We ran DFT-LDA on RuIr₃GeSi₃ (space group R3) and found that its volume is 13 Å³ per atom. We ran DFT (PBE) on wurtzite AlP (space group P63mc) and found that its volume is 21 Å³ per atom. We ran DFT-LDA on Ti₅Nb₃ (space group Pm) and found that its volume is 17 Å³ per atom. We ran DFT (PBEsol) on In₂Al₃P₂As₃ (space group R3m) and found that its volume is 24 Å³ per atom. When Au₃Cu₃Sn₅Sb (space group P3m1) is calculated with r2SCAN meta-GGA, the volume is 21 Å³ per atom. We ran r2SCAN meta-GGA on ordered MgS₀.₂₅Te₀.₇₅ (space group P-4m2) (+1.5% biaxial strain in the (001) plane) and found that its volume is 31 Å³ per atom. When Ba₂ZnTeO₆ (space group Fm-3m) (-1% biaxial strain in the (001) plane) is calculated with DFT (PBEsol), the volume is 13 Å³ per atom. We ran DFT-LDA on TiWO5 (space group Amm2) (-1.5% biaxial strain in the (010) plane) (remark: doubtful: the cells may differ in a second way, such as a distortion that only some of them made, so their differences needn't come from the stated change) and found that its volume is 13 Å³ per atom. When LaCuOS (space group P4/nmm) is calculated with DFT (PBE), the volume is 17 Å³ per atom. In the lab, it shows a volume of 17.00 Å³/atom (diffraction). When VNbO₄ (space group P2₁) (spins ferromagnetic) is calculated with AM05 (remark: doubtful), the volume is 11 Å³ per atom. We ran DFT (PBEsol) on Cs₂HgCl₄ (space group P2₁) (+1.6% biaxial strain in the (010) plane) and found that its volume is 37 Å³ per atom. As measured, unstrained Cs2HgCl4 (Pnma) has a volume of 35.14 Å³/atom (diffraction). When KNbO3 (space group Pm-3m) (+1.2% uniaxial strain along [111]) is calculated with DFT-LDA, the volume is 12 Å³ per atom. As measured, unstrained KNbO3 (P4mm) has a volume of 12.98 Å³/atom (diffraction). We ran WC on Sr₂TiSnO₆ (space group P4/mmm) and found that its volume is 13 Å³ per atom. We ran r2SCAN meta-GGA on InAl3N4 (space group Cm) and found that its volume is 12 Å³ per atom. We ran DFT (PBEsol) on Ta₂V₃MoC₆ (space group P3m1) and found that its volume is 10 Å³ per atom. We ran MACE-MPA-0 (machine-learned potential) on NdNiO3 (space group Pm-3m) and found that its volume is 11 Å³ per atom. In the lab, NdNiO3 (Pnma) shows a volume of 11.03 Å³/atom (diffraction).